Calculated properties

marcasite RuP2; GGA-PBEsol; calculated largest gap near E_F: 0.464 eV; calculated energy separation between the highest filled and lowest empty states: 0.464 eV; vs lab value: optical gap = 1.0 eV (ceramic, 298 K, approximate, sintered, diffuse reflectance)
Cd3BeS2Se2 (#35); r2SCAN+rVV10; calculated largest gap near E_F: 1.755 eV; calculated energy separation between the highest filled and lowest empty states: 1.755 eV
CdZn2S3 (P3m1); GGA-PBEsol; calculated largest gap near E_F: 1.270 eV; calculated energy separation between the highest filled and lowest empty states: 1.270 eV
YBiTe3 (#160), I_Te (next to 3 Bi and 3 Y), 8.33% I-doped, under +0.8% (0001) epitaxial strain; PBE+D3(BJ); calculated largest gap near E_F: 0.743 eV; calculated energy separation between the highest filled and lowest empty states: 0.000 eV
In2Ga2Se3Te (#160), neutral Te_Se (site 3 of 3), 32 atoms/cell; HSEsol; calculated largest gap near E_F: 0.729 eV; calculated energy separation between the highest filled and lowest empty states: 0.729 eV
CdZn3S3Te (P3m1), Se substituting for Te, 1 in 4; HSE06@PBE; calculated largest gap near E_F: 1.274 eV; calculated energy separation between the highest filled and lowest empty states: 1.274 eV
MgPb3Se4 (R-3m), neutral Mg vacancy, 32-atom cell; rSCAN; calculated largest gap near E_F: 0.514 eV; calculated energy separation between the highest filled and lowest empty states: 0.000 eV
TiSi3C4 (#115), Hf_Ti, 1 of 4 replaced; HSEsol; calculated largest gap near E_F: 1.726 eV; calculated energy separation between the highest filled and lowest empty states: 1.726 eV
beta-Sn3N4, Al_Sn, 1 of 12 replaced; GGA-PBEsol; calculated largest gap near E_F: 0.564 eV; calculated energy separation between the highest filled and lowest empty states: 0.000 eV; vs lab value: undoped Sn3N4 (γ, spinel, Fd-3m): band gap = 1.55 eV
MgPbO3 (R3c); HSE06 hybrid DFT; calculated largest gap near E_F: 2.038 eV; calculated energy separation between the highest filled and lowest empty states: 2.038 eV
ordered Ge0.5Si0.5O2 (#65), -1% biaxial strain in the (001) plane, {001} in the parent tetragonal cell; PBE0@PBE; calculated largest gap near E_F: 5.967 eV; calculated energy separation between the highest filled and lowest empty states: 5.967 eV
Ca2GeO4 (#14), Cl_O (site 2 of 4), 1 of 16 replaced; HSE06 hybrid DFT; calculated largest gap near E_F: 2.262 eV; calculated energy separation between the highest filled and lowest empty states: 1.684 eV; M_tot per cell: 1 Bohr magnetons; highest spin moment of any atom: 0.137 Bohr magnetons
ordered LiCl0.75Br0.25 (#166), neutral Cl_Br, 32 atoms/cell; GGA-PBEsol; calculated largest gap near E_F: 5.081 eV; calculated energy separation between the highest filled and lowest empty states: 5.081 eV
GaP; PBE+D3; calculated largest gap near E_F: 1.618 eV; calculated energy separation between the highest filled and lowest empty states: 1.618 eV; vs lab value: band gap = 2.25 eV (zincblende, 300 K)
Mg3Zn3S5Se (#156); HSE06 hybrid DFT; calculated largest gap near E_F: 3.053 eV; calculated energy separation between the highest filled and lowest empty states: 3.053 eV
CuAlSSe (#8), neutral Se_S, -2.25% biaxial strain in the (11-20) plane of the ordered structure, 36-atom supercell; r2SCAN0; calculated largest gap near E_F: 1.764 eV; calculated energy separation between the highest filled and lowest empty states: 1.764 eV
Al4Sb2AsP (#111), Cd_Al, 1 of 16 replaced; WC; calculated largest gap near E_F: 0.365 eV; calculated energy separation between the highest filled and lowest empty states: 0.000 eV
Mg2OsH6 (#225); mBJ; calculated largest gap near E_F: 3.824 eV; calculated energy separation between the highest filled and lowest empty states: 3.824 eV
CsAsSe2 (P21/c); PBE0@PBE; calculated largest gap near E_F: 2.945 eV; calculated energy separation between the highest filled and lowest empty states: 2.945 eV
α-LiH2N (#82), neutral V_Li (14-fold site), 32 atoms/cell; HSE06 hybrid DFT; calculated largest gap near E_F: 3.566 eV; calculated energy separation between the highest filled and lowest empty states: 0.000 eV; M_tot per cell: 1 Bohr magnetons; highest spin moment of any atom: 0.196 Bohr magnetons
zincblende SiC, Ga_Si, 1 of 27 replaced; HSE03; calculated largest gap near E_F: 1.879 eV; calculated energy separation between the highest filled and lowest empty states: 0.000 eV; vs lab value: undoped SiC (3C, F-43m): band gap = 2.2 eV (bulk)
Na6Sn2S7 (#15); HSE06@PBE; calculated largest gap near E_F: 3.054 eV; calculated energy separation between the highest filled and lowest empty states: 3.054 eV
KZnP (#194), neutral Zn_i, -1% biaxial strain in the (0001) plane, 24-atom supercell; HSE06@PBE; calculated largest gap near E_F: 1.281 eV; calculated energy separation between the highest filled and lowest empty states: 1.281 eV
ordered Ga0.25Al0.75N (#156), neutral N_i, +3% biaxial strain in the (0001) plane, 32-atom supercell; r2SCANh; calculated largest gap near E_F: 1.887 eV; calculated energy separation between the highest filled and lowest empty states: 0.000 eV; M_tot per cell: 1 Bohr magnetons; highest spin moment of any atom: 0.348 Bohr magnetons; vs lab value: Ga0.25Al0.75N (alloy, wurtzite, P63mc): band gap = 5.25 eV (film, 300 K, deep-UV photoluminescence)
α-Si3N4; PBE0@PBE; calculated largest gap near E_F: 6.801 eV; calculated energy separation between the highest filled and lowest empty states: 6.801 eV; vs lab value: optical gap = 5.6 eV (powder, diffuse reflectance edge)
B2Al3P4As (#160), Si_P (site 2 of 4), 1 of 16 replaced; HSE06 hybrid DFT; calculated largest gap near E_F: 0.870 eV; calculated energy separation between the highest filled and lowest empty states: 0.000 eV
HfSiC2 (#36), neutral V_Si, +1.5% biaxial strain in the (10-10) plane of the ordered structure, 32-atom supercell; HSE06+D3(BJ)-ATM (remark: doubtful: the cells may differ in a second way, such as a distortion that only some of them made, so their differences needn't come from the stated change); calculated largest gap near E_F: 0.530 eV; calculated energy separation between the highest filled and lowest empty states: 0.530 eV
WSSe (#6); B3LYP; calculated largest gap near E_F: 1.874 eV; calculated energy separation between the highest filled and lowest empty states: 1.874 eV; vs lab value: WSSe (P3m1): optical gap = 1.89 eV (film, 1 layer, 4 K, reflectance contrast and photoluminescence)
InGaSe2 (R3m), neutral In-on-Ga antisite, 28-atom cell; HSE06@PBE; calculated largest gap near E_F: 1.183 eV; calculated energy separation between the highest filled and lowest empty states: 1.183 eV
HfO2 (#61), neutral V_Hf, 24 atoms/cell; HSE06@PBE; calculated largest gap near E_F: 3.602 eV; calculated energy separation between the highest filled and lowest empty states: 1.502 eV; M_tot per cell: 4 Bohr magnetons; highest spin moment of any atom: 0.399 Bohr magnetons; vs lab value: undoped HfO2 (phase not stated): band gap = 5.8 eV (approximate)
Mg5ZnO6 (P2/m), N substituting for O (site 3 of 4), 8.33% N; HSE06 hybrid DFT; calculated largest gap near E_F: 3.346 eV; calculated energy separation between the highest filled and lowest empty states: 0.000 eV; M_tot per cell: 1 Bohr magnetons; highest spin moment of any atom: 0.492 Bohr magnetons
HfZrO4 (Cmmm), neutral Zr vacancy, 24-atom cell; GGA-PBEsol (remark: doubtful: the moment doesn't fit the electron count, so bands are partly filled on this k-mesh); calculated largest gap near E_F: 4.030 eV; calculated energy separation between the highest filled and lowest empty states: 0.000 eV